DFT results

| Compound | Space group | Case | Method | Result | observed |
|---|---|---|---|---|---|
| K₂In₂Te₃ | C2/m, No. 12 | - | the study of doping limits (r2SCAN+rVV10, against HSE06's band edges) | n-type doping limit below the CBM -0.219 eV; Fermi-level limit for hole doping, measured upward from the top of the valence band -0.38 eV | - |
| Sn2Se3 | P-3m1 | (0001) surface | DFT (r2SCAN) | r2SCAN energy change on adsorption of CO₂ without dissociation -0.07 eV | - |
| Cu2BeGeTe4 | I-4 | - | DFT (r2SCAN) | atomic volume 26 Å³/atom | - |
| LuVO₃ perovskite | - | - | r2SCAN+U | energy to create one oxygen vacancy on a crystal facet 5.09 eV | - |
| Sr₂CaF₆ | Immm, No. 71 | - | hybrid DFT (HSE06) | calculated VBM–CBM gap 9.1 eV | - |
| Ag₂HgGeSeS₃ | Cm, No. 8 | - | DFT (r2SCAN) | shear modulus μ 15 GPa; Young's modulus E 42 GPa | - |
| double perovskite La₂NiRuO₆ | - | neutral oxygen vacancy defect, O-rich | DFT (r2SCAN) | energy of formation 4.3 eV | - |
| sodium cuprate(III) | C2/m, No. 12 | - | DFT (r2SCAN) | mass per unit volume 4.32 g cm⁻³; E_coh per atom 3.82 eV/atom | - |
| Fe2Zn5 | P4/mbm | - | r2SCAN, with faces that a learned potential relaxed and DFT didn't | formation energy of a 5 nm nanoparticle from MLIP-relaxed slabs (no DFT relaxation) 0.194 eV/atom | - |
| (101̄2)-oriented Ru₃Al₂Ge surface | P3̄m1, No. 164 | - | DFT (r2SCAN) | surface energy per unit area 2.2 J/m² | - |
| BaNd2ZnO5 | I4/mcm | - | DFT (r2SCAN) | atomic volume 15 Å³/atom | volume = 14.72 Å³/atom (diffraction) |
| (0 1 0)-oriented CaZr₂N₃ surface | Pnma, No. 62 | - | DFT (r2SCAN) | surface energy per unit area 1.1 J/m² | - |
| Ba₈BeSn₇O₁₆ | P1, No. 1 | - | r2SCANh | ΔE_f -2.3 eV/atom | - |
| GeVO(PO4) | P-1 | (001) surface | DFT (r2SCAN) | surface energy per unit area 0.6 J/m² | - |
| ZrCoBi | F-43m | - | derived from r2SCAN, and from the RPA on the lowest face (on RPBE's orbitals, with r2SCAN's relaxation) | Griffith fracture toughness (RPA) 0.778 MPa √m | - |
| Mg₂As₂O₇·2H₂O | P2₁/c, No. 14 | - | DFT (r2SCAN) | ΔE_f -1.7 eV/atom | - |